We ran linear response in PBEsol on Sc₂TcIn [P4/mmm, #123] and found that its electron-phonon coupling λ is 0.70. We ran PBEsol on CaYCdIn [F4̄3m, #216] and found that its formation energy is -0.47 eV per atom. We ran r2SCAN+rVV10 on Rb₇Au₃W₂O₈ [P3̄m1, #164] and found that its volume is 24.9 Å³ per atom. We ran r²SCAN on CdZn₂PBr₃ [Pm, #6] and found that its electronic permittivity is 4.61. When LaTe₂I [C2/m, #12] is calculated with a learned potential, on a structure that the potential relaxed and DFT didn't, the volume by a learned potential, on a structure that it relaxed and DFT didn't is 34.02 Å³ per atom, the formation energy by a learned potential, on a structure that it relaxed and DFT didn't is -1.197 eV per atom and the energy above rivals by a learned potential, on a structure that it relaxed and DFT didn't is 220 meV per atom. We ran isotropic Eliashberg theory in r2SCAN on Sc₂RuZn [Fm3̄m, #225] and found that its superconducting temperature by isotropic Eliashberg theory in r2SCAN is 0.0 K. When HgCdAsBr [Pmma, #51] is calculated with r2SCAN+rVV10, the volume is 30.4 Å³ per atom. When α-Ga2O3 [R-3c] is calculated with r2SCAN with independent particles and HSE06's gap, where absorption reaches 1 per μm (remark: by direct transitions alone, 0.25 eV above the indirect gap), the photon energy at which absorption reaches 1 per μm is 4.88 eV. When TaRh₂B₂ [Imm2, #44] is calculated with r²SCAN, the density is 12.06 g/cm³, the energy above competing phases is 19 meV/atom, the cohesive energy is 6.85 eV/atom and the states at Fermi level is 0.36 per eV per atom. We ran HSE06 on NaBaAs [P-62m] and found that its calculated least direct gap is 1.39 eV. When HfPI [Pmmn, #59] is calculated with a calculation of effective masses (r2SCAN on HSE06+D3's structure, without spin-orbit coupling), the mean hole mass is 0.22 mₑ, the density-of-states mass of the electrons is 1.35 mₑ, the electron mass in the lightest direction is 0.39 mₑ, the electron mass in the heaviest direction is 2.33 mₑ, the electrons' distance to the next band at their edge is 0.07 eV and the density-of-states mass of the holes is 0.24 mₑ. We ran r2SCAN, from the optical spectrum on ordered LiMg₀.₅Hg₀.₅ [F4̄3m, #216] and found that its plasma energy of the free electrons is 7.12 eV. We ran r²SCAN on Zn4TiSnO8 [Pmc21] and found that its net magnetic moment is 0.00 μB per atom. We ran r²SCAN on AcIrB [Cmce, #64] and found that its net magnetic moment is 0.00 μB per atom. When RbNH₂SO₃ [Pbca, #61] is calculated with r²SCAN, the volume is 13.1 Å³ per atom. Experiment gives it a volume of 13.11 Å³/atom (298 K, diffraction). We ran DD-r2SCANH with spin-orbit coupling on CoTaO₄ [P2/c, #13] and found that its excess of the least direct gap over the band gap by DD-r2SCANH is 0.10 eV. We ran PBEsol on TbNi2Ge2 [I4/mmm] and found that its mean linear thermal expansion at 300 K in the full quasi-harmonic approximation by PBEsol is 12.4 10⁻⁶/K and its share of the other modes' expansion at 300 K that stiffening modes cancel, by PBEsol is 0.0 %. We ran HSE06 on Si2Cl3F [Cm] and found that its calculated band gap is 2.82 eV. When Mg₃Rh₅ [Im3̄m, #229] is calculated with PBEsol, the mean linear thermal expansion at 300 K in the full quasi-harmonic approximation by PBEsol is 12.6 10⁻⁶/K and the share of the other modes' expansion at 300 K that stiffening modes cancel, by PBEsol is 0.0 %. We ran r²SCAN on ordered Cs₀.₅Na₀.₅BF₄ [R3̄, #148] and found that its calculated least direct gap is 8.86 eV. When Rb₂PdI₂Br₄ [I4/mmm, #139] is calculated with r2SCAN+rVV10, the lowest optical vibration at Γ is 32 cm⁻¹, the highest vibration at Γ, with the longitudinal shift is 262 cm⁻¹ and the mean frequency of the polar vibrations is 55 cm⁻¹. When scheelite-type strontium molybdate [I4₁/a, #88] is calculated with r²SCAN, the mean electron effective mass is 2.82 electron masses. We ran r²SCAN on TiGeO₄ [P2₁2₁2, #18] and found that its net magnetic moment is 0.00 μB per atom. We ran r2SCAN, from the optical spectrum on NbSeS [Cm, #8] and found that its plasma energy of the free electrons is 1.92 eV.